{"formula": "tetragonal CuBS2", "sg": "I-42d, no. 122", "xc": "r²SCAN+D3(BJ)", "theoretical largest gap near EF [eV]": 1.926, "theoretical highest occupied to lowest unoccupied eigenvalue gap [eV]": 1.926, "measured": "band gap = 3.61 eV (powder, UV-Vis diffuse reflectance)"}
{"formula": "(110) tetragonal Pt3RhNb4 surface", "sg": "P4/mmm, no. 123", "case": "7.9 Å film", "xc": "DFT-r2SCAN", "DOS within ~0.2 eV of EF [states/eV per atom]": 1.051}
{"formula": "monoclinic AlGaO3", "sg": "P21/m, no. 11", "xc": "DFT-HSE06", "mass density [g/cc]": 4.511, "average nearest-neighbour interatomic distance [Å]": 1.817, "average distance from Ga to its 7 nearest neighbors [Å]": 2.141}
{"formula": "(100) orthorhombic Ga3PtRu2 surface", "sg": "Cmmm, no. 65", "case": "8.4 Å film", "xc": "DFT-PBEsol", "surface energy per unit area [J/m²]": 1.89}
{"formula": "monoclinic ordered Cs0.5Rb0.5Ag3Te2", "sg": "C2/m, no. 12", "xc": "SCAN+rVV10", "volume per atom [Å³ per atom]": 35.4}
{"formula": "MoCoSi", "sg": "F-43m", "case": "(110) surface, 9.7 Å film", "xc": "DFT (LDA)", "remark": "doubtful: it includes the strain energy of another functional's geometry", "surface energy per unit area [J/m²]": 2.37}
{"formula": "(010) orthorhombic CdCa2As2 surface", "sg": "Cmc21, no. 36", "case": "16.2 Å film", "xc": "DFT-HSE06", "theoretical minimum direct band gap [eV]": 1.189, "measured": "bulk CdCa2As2 (Cmc21): band gap = 1.0 eV (UV/vis absorption)"}
{"formula": "anhydrite III (CaSO4)", "sg": "P6422, no. 181", "case": "substitutional vanadium on the S site, 1 in 6", "xc": "r²SCAN+D3(BJ)", "net magnetic moment of the simulation cell (spin only) [μ_B]": 1, "maximum site-projected spin moment [μ_B]": 0.202}